DFT results

With PBEsol, we obtain for TiPbO2S (space group Pmm2) (pressure: 3 GPa) an atomic volume of 15.1 Å3/atom.

Calculations on Ge2TiSnO6 (space group R3m) with PBE yield an atomic volume of 13.3 Å3/atom.

Calculations on Hf4C3N (space group R-3m) with SevenNet-l3i5 (machine-learned potential) yield an atomic volume of 12.4 Å3/atom.

With PBEsol+D3(BJ), we obtain for GaAl5P3As3 (space group P3m1) an atomic volume of 21.2 Å3/atom.

With PET-MAD-S 1.6 (machine-learned potential), we obtain for ordered InTe0.5S0.5 (space group Fmmm) (-2% (100) biaxial strain) an atomic volume of 29.1 Å3/atom.

Calculations on SnTiSrBaO6 (space group Pmmm) with PET-OMat-S+D3(BJ) (machine-learned potential) yield an atomic volume of 13.2 Å3/atom.

With SevenNet-l3i5+D3(BJ) (machine-learned potential), we obtain for ordered Sc0.5Al0.5N (space group P3m1) (+0.75% [0001] uniaxial strain) an atomic volume of 12.3 Å3/atom.

Calculations on AlNi2Sb (space group P4mm) with PBE yield an atomic volume of 15.0 Å3/atom.

With rigid-ion Morse (force field), we obtain for Zr2SrBaO6 (space group Amm2) (+1.5% (001) biaxial strain) (remark: doubtful) an atomic volume of 14.9 Å3/atom.

Calculations on PtSSe (space group P3m1) (P3m1 order with 25% unlike pairs) with PBE+D3(BJ) yield an atomic volume of 19.7 Å3/atom.

With r2SCAN, we obtain for ZnPb3S2Se2 (space group Cm) an atomic volume of 31.7 Å3/atom.

With PBE, we obtain for cubic perovskite AlLaO3 an atomic volume of 11.2 Å3/atom. Measurements on it find a volume of 11.11 Å³/atom (diffraction).

Calculations on Ru2CaSrO6 (space group Amm2) (+0.8% [001] uniaxial strain) with PBEsol yield an atomic volume of 11.5 Å3/atom.

With GFN1-xTB (tight binding), we obtain for ordered W0.75Mo0.25S2 (space group Imm2) (-1% (010) biaxial strain) an atomic volume of 16.9 Å3/atom.

With PBEsol, we obtain for ZnHgSSe (space group R3m) (pressure: 1 GPa) an atomic volume of 23.4 Å3/atom.

Calculations on ordered Cd0.5Hg0.5S (space group P3m1) with optB88-vdW yield an atomic volume of 26.8 Å3/atom.

Calculations on NiCu4 (space group R-3m) (+1.2% uniaxial strain along [0001]) with PET-OMat-S (machine-learned potential) yield an atomic volume of 11.6 Å3/atom.

Calculations on CrSBr (space group Pmmn) (+1.6% [001] uniaxial strain) with rev-vdW-DF2 yield an atomic volume of 22.3 Å3/atom.

With MACE-MPA-0 (machine-learned potential), we obtain for ordered Zr0.5Ti0.5O2 (space group I-4m2) an atomic volume of 13.4 Å3/atom.

With GFN1-xTB (tight binding), we obtain for ordered Hf0.2Ti0.8N (space group Immm) (pressure: 8 GPa) an atomic volume of 9.0 Å3/atom.

With MS2, we obtain for NaI (space group Fm-3m) an atomic volume of 33.6 Å3/atom. When it is measured, the volume is 33.90 Å³/atom (diffraction).

Calculations on CaBaF2Cl2 (space group R-3m) (pressure: 4 GPa) with PET-OMAD-S (machine-learned potential) yield an atomic volume of 21.0 Å3/atom.

With PBEsol, we obtain for Pb6O (space group P-31c) (-1% (0001) biaxial strain) an atomic volume of 26.3 Å3/atom.

Calculations on GaGe11 (space group Cm) with LDA yield an atomic volume of 17.9 Å3/atom.